{"formula": "Ti3Co", "sg": "Pm-3m", "xc": "PBE", "volume [Å³/atom]": 15.2}
{"formula": "zinc-blende ZnSe", "sg": "F4̄3m", "xc": "PBE+U", "volume [Å³/atom]": 23.8, "measured": "volume 22.55 Å³/atom (diffraction)"}